{"formula": "monoclinic titanium tantalum niobium nitride TiTaNbN₃", "sg": "C2/c, No. 15", "xc": "DFT (PBE)", "calculated energy gap [eV]": 0.00}
{"formula": "HfSSe", "case": "freestanding sheet", "xc": "HSE06@PBE", "calculated energy gap [eV]": 1.65}
{"formula": "hexagonal Ca₂H₃AsO₆", "sg": "P6̄2m, No. 189", "xc": "PBEsol+D3(BJ)-ATM", "calculated energy gap [eV]": 1.09}
{"formula": "Hf3MoTi2N6", "sg": "C2/m", "xc": "LAK", "calculated energy gap [eV]": 0.00}
{"formula": "tetragonal HfO₂", "case": "(001) plane strained biaxially by -1%", "xc": "GW (G0W0@PBE)", "calculated energy gap [eV]": 6.35, "experiment": "unstrained HfO2 (phase not stated): band gap = 5.68 eV (approximate value)"}
{"formula": "As3Sb", "sg": "Pm", "case": "-0.8% uniaxial strain along [001]", "xc": "r2SCAN+rVV10", "calculated energy gap [eV]": 0.00}
{"formula": "GaTe", "case": "sheet", "xc": "r2SCAN meta-GGA", "calculated energy gap [eV]": 1.82}
{"formula": "Ge2Si3C3Sn2", "sg": "P3m1", "xc": "DFT-LDA", "calculated energy gap [eV]": 0.00}
{"formula": "hexagonal scandium indium aluminum oxide Sc₂InAlO₆", "sg": "P6̄m2, No. 187", "xc": "HSE06 hybrid DFT", "calculated energy gap [eV]": 4.06}
{"formula": "monoclinic magnesium cadmium zinc oxide Mg₂CdZn₅O₈", "sg": "Cm, No. 8", "case": "(001) plane strained biaxially by +0.5%", "xc": "LAK", "calculated energy gap [eV]": 1.53}
{"formula": "trigonal calcium manganese sulfide CaMn₂S₃", "sg": "P3̄m1, No. 164", "xc": "DFT (PBE)", "calculated energy gap [eV]": 0.00}
{"formula": "hexagonal tungsten molybdenum sulfide WMoS₄", "sg": "P6̄m2, No. 187", "xc": "PBE0", "calculated energy gap [eV]": 2.03, "experiment": "WMoS4 (alloy, P63/mmc): band gap = 1.4 eV (photoluminescence at ambient conditions)"}
{"formula": "trigonal aluminum gallium nitride AlGa₅N₆", "sg": "P3m1, No. 156", "xc": "WC", "calculated energy gap [eV]": 2.31}
{"formula": "hexagonal cadmium zinc selenide CdZnSe₂", "sg": "P6₃mc, No. 186", "case": "(0001) plane strained biaxially by +3%", "xc": "HSE06@PBE", "calculated energy gap [eV]": 1.59, "experiment": "unstrained CdZnSe2 (alloy, F-43m): band gap = 2.1 eV (experimental value quoted from Adachi's 2009 compilation)"}
{"formula": "cubic lithium oxide Li₂O", "sg": "Fm3̄m, No. 225", "case": "(111) plane strained biaxially by +2%", "xc": "WC", "calculated energy gap [eV]": 4.80, "experiment": "unstrained Li2O (Fm-3m): band gap = 8.0 eV"}
{"formula": "rhombohedral scandium zinc aluminum oxide ScZnAlO₄", "sg": "R3m, No. 160", "case": "(0001) plane strained biaxially by -3%", "xc": "HSE06+D3(BJ)-ATM", "calculated energy gap [eV]": 5.09}